DFT results

HSE12 gives ordered Cs0.25Rb0.75GdS2 [R-3m, no. 166] (constrained to the CsRb3Gd4Se8 lattice) a net magnetization of 1.8 Bohr magnetons per atom. WC gives LuFe2 [Fd-3m, no. 227] a net magnetization of 0.9 Bohr magnetons per atom. Measurements on it find a saturation moment per atom of 0.95 μB (lower end of the range 2.85-3.00 quoted from two earlier measurements).